Crystal, Symmetry, Case, Functional, Remark, Result, experimental value
MgCdSSe, "Pmm2, #25", under 1 GPa pressure, vdW-DF-cx, -, volume per atom 26 A^3/atom, -
CsAsS2, "R-3m, #166", -, HSE06, -, computed band gap 1.4 eV, -
SnHfSiGeO7, "P1, #1", -2.4% [001] uniaxial strain, PBEsol, -, wavenumber of the lowest-lying optical phonon at the Brillouin zone centre (negative if imaginary) 64.84 cm⁻¹; average high-frequency dielectric constant 4.332; orientationally averaged refractive index in the long-wavelength limit 2.081, -
Ta2VCo3, R-3m, -, PBEsol, -, Debye temperature from elastic constants 448.9 K, -
Ag2ZnGeS4, I-42m, -, r2SCAN, -, heat of formation -0.5 eV per atom, "Ag2ZnGeS4 (phase not stated): formation enthalpy = -448.9 kJ/mol (298.15 K, from equilibrium with GeS, Ge and ZnS, extrapolated from about 500 K, EMF of galvanic cells)"
NbPtAl2, P4/mmm, -0.75% uniaxial strain along [001], r2SCAN, -, computed band gap 0.0 eV, -
NbIrPb, F-43m, -, PBEsol, -, volume per atom 20 A^3/atom, -
TaAu, "P4/nmm, #129", 4/4 superlattice, PBEsol, -, computed band gap 0.0 eV, -
TiIrGe, "P-6m2, #187", -, HSE06, -, computed band gap 0.0 eV, "TiIrGe (Pnma): band gap = 0 eV (a metal, no gap)"
ordered Hf0.5Zr0.5Co2, "F-43m, #216", -, LDA, without LO-TO splitting, highest optical phonon frequency at Γ 339 cm⁻¹, -
LaRu2Si2N, "I4/mmm, #139", +3% [110] uniaxial strain, PET-OMat-S (machine-learned potential), -, volume per atom 16 A^3/atom, -
Mg2Ge, "P-62m, #189", -, rSCAN, doubtful: it includes the strain energy of another functional's geometry, heat of formation -0.3 eV per atom, "Mg2Ge (cubic, Fm-3m): formation enthalpy = -0.398 eV/atom (298 K)"
SrAg2PbS4, "I-42m, #121", "under uniaxial strain of +1.5% in the [100] direction, other dimensions fixed", AM05, -, computed band gap 0.0 eV, -
Ba2ZrTaO6, Fm-3m, -, HSE06, doubtful: it includes the strain energy of another functional's geometry, heat of formation -3.2 eV per atom, -
HfPt6Ga, "P4/mmm, #123", -, LAK, -, mean density of states in a window of roughly ±0.2 eV centred on E_F 0.504 states/eV per atom, -
TaRu, Pmmn, on the lattice of MoRu, r²SCAN+rVV10, -, mean density of states in a window of roughly ±0.4 eV centred on E_F 1.031 states/eV per atom, -
MoAs, "P-6m2, #187", -3% [0001] uniaxial strain, r2SCAN, -, average Poisson strain 1.111 %, -
LaCoSi3, "I4mm, #107", -, r2SCAN, -, volume per atom 17 A^3/atom, -
Lu2BiSbO6, "R3, #146", -, PBEsol, -, average high-frequency dielectric constant 5.090; orientationally averaged refractive index in the long-wavelength limit 2.256; extraordinary minus ordinary refractive index -0.053, -
Sn2PtTe6, "P-3m1, #164", -, rev-vdW-DF2, -, wavenumber of the lowest-lying optical phonon at the Brillouin zone centre (negative if imaginary) 20.72 cm⁻¹, -
Li3IrO4, "Cmmm, #65", -, PBEsol, not the ground state; doubtful: two programs disagree under PBEsol, spin polarization ratio near the Fermi energy -32.51 %, -
K3NaAg2Te3, "Amm2, #38", -, r2SCAN, -, volume per atom 30 A^3/atom, -
ordered In2Se2.5S0.5, "Pm, #6", -, r2SCAN, -, heat of formation -0.7 eV per atom, -
SrLaPSe, "R3m, #160", ε_biax = -0.8% in the (0001) plane, revM06, -, computed direct band gap 3.219 eV, -
hexagonal ZrO, "P-62m, #189", +1.6% [1-100] uniaxial strain, r2SCAN, without LO-TO splitting, highest optical phonon frequency at Γ 518 cm⁻¹, -
PtCoSi2, "P21, #4", -, MACE-MPA-0 (machine-learned potential), -, heat of formation -0.5 eV per atom, -
Sn3Ge2Si, "P3m1, #156", -, PET-OMat-S (machine-learned potential), -, G_Hill 29.69 GPa; Young's modulus (Voigt–Reuss–Hill average) 73.53 GPa; C11 91.60 GPa; C12 27.61 GPa; C13 21.59 GPa; C33 96.96 GPa, -
CsSrCO3F, "P-6m2, #187", -, PBEsol, doubtful, hole eff. mass (directional harmonic avg.) 1.953 m_0, -
Pt2AgAu, "P2/m, #10", -, LDA, -, "mean density of states in a window of roughly ±0.2 eV centred on E_F 0.489 states/eV per atom; mean carrier speed at the Fermi energy 6.250 10⁵ m/s; G_Hill 64.41 GPa; Young's modulus (Voigt–Reuss–Hill average) 176.8 GPa; Poisson's ratio ν_H in the Hill approximation 0.372; speed of sound (longitudinal, polycrystalline) 4.111 km/s", -
VRuIr2O8, "Immm, #71", -, revTPSS, doubtful: it includes the strain energy of another functional's geometry, heat of formation -1.1 eV per atom, -
ordered Sn0.0625Ge0.75Si0.1875, "P3m1, #156", ε_biax = +3% in the (0001) plane, PET-MAD-S 1.6 (machine-learned potential), -, volume per atom 24 A^3/atom, -
AgPtNiZn, "I-4m2, #119", using the MgPtNiZn cell parameters, HSE12, -, net magnetization 0.2 Bohr magnetons per atom, -